Computed values

- CsCl-type YZn: BLYP average volume per atom 24 Å3/atom; vs expt.: volume 22.90 Å³/atom (diffraction)
- monoclinic B₆N₅P (space group #8), -2.4% biaxial strain parallel to (001): GFN1-xTB (tight binding) average volume per atom 7 Å3/atom
- tetragonal strontium stannate: PET-MAD-S 1.6+D3(BJ) (machine-learned potential) average volume per atom 13 Å3/atom; vs expt.: SrSnO3 (Pnma): volume 13.13 Å³/atom (diffraction)
- orthorhombic AlIn₂Sb₃ (space group #44): DFT-r2SCAN average volume per atom 33 Å3/atom
- chalcopyrite ZnGeAs2 (space group I-42d): DFT-r2SCAN a-axis length 5.674 Å, c-axis lattice parameter 11.21 Å, density 5.299 g/cm^3, mean nearest-neighbour distance 2.445 Å, shortest Zn–X distance (X any atom) 2.450 Å; vs expt.: a = 5.672, c = 11.153 Å (chalcopyrite, 298 K), density 5.32 g/cm³ (chalcopyrite)
- tetragonal CoNiSi₄ (space group #123), (001) in-plane biaxial strain of -3.6%, no out-of-plane cell relaxation: DFT-PBE mean nearest-neighbour distance 2.265 Å, shortest bond length from Si to its first coordination sphere 2.261 Å, largest Si–ligand distance in the first coordination shell 2.741 Å
- trigonal Co₃Cu₂ (space group #156): AM05 net spin moment 1.0 μB/atom
- monoclinic Hf₂N₄Si (space group #9): PET-OMat-S (machine-learned potential) minimum optical phonon frequency ω_min at the Γ point (imaginary modes negative) 69.28 1/cm
- monoclinic H₂SeSn₂ (space group #12): rev-vdW-DF2 incompressibility 16 GPa
- Sb8Te3Se9 (space group Pm), +1% uniaxial strain along [010]: DFT-HSE06 theoretical lowest direct bandgap 0.902 eV
- PbGe5Si10 (space group P1): DFT-PBE hole conductivity effective mass (directional harmonic mean) 0.168 m₀
- FeB-type titanium monosilicide: DFT-r2SCAN minimum optical phonon frequency ω_min at the Γ point (imaginary modes negative) 173.9 1/cm
- monoclinic GeHf₂O₆ (space group #5), +3.6% biaxial strain parallel to (100): GLLB-SC theoretical lowest direct bandgap 8.121 eV
- tetragonal PbSe₅Sn₄ (space group #139): SevenNet-l3i5 (machine-learned potential) average volume per atom 28 Å3/atom
- InGaZnO4 (space group R3m), -1.5% uniaxial strain along [0001], other dimensions held: DFT-PBEsol mean nearest-neighbour distance 1.973 Å, shortest bond length from Ga to its first coordination sphere 1.916 Å, largest Ga–ligand distance in the first coordination shell 1.956 Å
- orthorhombic Al₂F₉Ni (space group #63): PBE+U formation energy -3.2 eV atom⁻¹
- breithauptite (nickel antimonide) (space group #194), -2% biaxial strain parallel to (0001): DFT-PBEsol mean density of states in a window of roughly ±0.2 eV centred on E_F 0.442 states/eV per atom, Fermi velocity averaged over the Fermi surface 6.696 10⁵ m/s, E(ε) − E(0) 9.234 meV per atom, average in-plane stress (tensile positive) -4.712 GPa
- cubic KNaNbO₆Sb (space group #216), +1.5% biaxial strain parallel to (110): DFT-PBE density 4.769 g/cm^3, mean nearest-neighbour distance 2.161 Å, shortest bond length from O to its first coordination sphere 1.994 Å, largest O–ligand distance in the first coordination shell 2.036 Å, strain along the (110) plane normal -0.944 %
- CuAu-ordered InGaSb2 (space group P-4m2), -1.6% uniaxial strain along [100]: PET-OMat-S (machine-learned potential) E(ε) − E(0) 1.498 meV per atom, tension-positive uniaxial stress -0.898 GPa
- Pb3NSb (space group Pm-3m): DFT-PBE density 9.463 g/cm^3, mean nearest-neighbour distance 2.763 Å, a-axis length 5.103 Å, mean distance d_avg of the 2 nearest atoms from the Pb site 2.552 Å
- monoclinic ordered Ge₁.₅Si₁.₅N₄ (space group #5), -2% biaxial strain parallel to (010): DFT-PBEsol electron effective mass 0.43 m₀
- hexagonal C₃NbTa₂ (space group #174): DFT-PBE density 11.10 g/cm^3, mean nearest-neighbour distance 2.170 Å, a-axis length 5.302 Å, c-axis lattice parameter 3.016 Å, mean distance d_avg of the 5 nearest atoms from the C site 2.195 Å
- orthorhombic copper(II) fluoride (CuF₂) (space group #61), uniaxial [100] strain of +0.5%: rVV10 max. atomic spin moment m_s 0.641 Bohr magnetons, E(ε) − E(0) 0.062 meV per atom, tension-positive uniaxial stress 0.343 GPa; vs expt.: unstrained CuF2 (monoclinic distorted rutile, P21/c): ordered moment 0.75 μB (for Cu, neutron powder diffraction)
- CdI2-type palladium ditelluride: CHGNet 0.3.0 (machine-learned potential) (remark: without LO-TO splitting) ω_max(Γ) 143 1/cm
- tetragonal HfO₈Si₂Sn (space group #119), -3.6% biaxial strain parallel to (001): MACE-MPA-0 (machine-learned potential) E(ε) − E(0) 34.58 meV per atom, average in-plane stress (tensile positive) -15.16 GPa
- Co3Pd2Si10 (space group C2/m): DFT-r2SCAN average volume per atom 14 Å3/atom
- rhombohedral InSb₃Se₆ (space group #160): DFT (LDA) average volume per atom 25 Å3/atom
- L10 FeNi (space group #123), uniaxial ε_[001] = +1.6%, ε_⊥ = 0: DFT-PBEsol (remark: doubtful) E(ε) − E(0) 2.589 meV per atom
- orthorhombic CrGeTe₂ (space group #58): PET-OMat-S (machine-learned potential) average volume per atom 26 Å3/atom
- 2H-Si₀.₅Ge₀.₅: HSE03 theoretical electronic band gap 0.8 eV; vs expt.: Si0.5Ge0.5 (alloy, amorphous): optical gap 1.45 eV (film, hydrogenated a-Si,Ge:H, about 50 at.% Ge, glow discharge, Tauc plot)
- cubic Cr₃Ge (space group #223), +2% biaxial strain parallel to (001): DFT-PBE theoretical electronic band gap 0.0 eV; vs expt.: unstrained Cr3Ge (A15, Pm-3n): band gap 0 eV (a metal, no gap)
- monoclinic AlGa₄InSb₆ (space group #8), -3% biaxial strain parallel to (001): DFT-PBE E(ε) − E(0) 15.39 meV per atom, average in-plane stress (tensile positive) -2.696 GPa